InGa2Al3P6 (P-4m2), at 0.5 GPa
functional: r²SCAN
volumetric strain: -0.579 %

yttrium orthovanadate (P4/nbm)
functional: HSE12
calculated VBM–CBM gap: 4.26 eV
lab value: YVO4 (I41/amd): optical gap = 3.78 eV (at an unstated temperature, by optical absorption, on a single crystal)

MgCd4S5 (I-4)
functional: HSE06
a: 9.232 Å
cell length c: 5.840 Å
theoretical density: 4.232 g/cm3
⟨d<sub>NN</sub>⟩: 2.500 Å
mean S–neighbor distance (4 nearest neighbors): 2.529 Å

Ca<sub>2</sub>HgSi (Fm-3m)
functional: r²SCAN
lowest optical phonon frequency at Γ (imaginary shown as negative): 84.81 cm⁻¹

Ta4CP2N (P-3m1)
functional: WC
near-Fermi-level density of states (DOS, window half-width ≈ 0.2 eV): 0.447 states/eV per atom

AgCNS (R3m)
functional: LDA
calculated E<sub>g</sub>^dir: 2.405 eV

HgZnSTe (I2<sub>1</sub>2<sub>1</sub>2<sub>1</sub>), [001] axis strained uniaxially by +1.5%
functional: LDA
strain-induced change in total energy: 0.665 meV per atom
uniaxial normal stress (compression negative): 0.563 GPa

LaMnSbO6 (P312)
functional: GGA-PBEsol
isotropic shear modulus μ (Hill approximation): 57.38 GPa
VRH Young's modulus: 152.5 GPa
c<sub>11</sub>: 261.4 GPa
c<sub>12</sub>: 130.1 GPa
c<sub>13</sub>: 100.5 GPa
c<sub>33</sub>: 182.3 GPa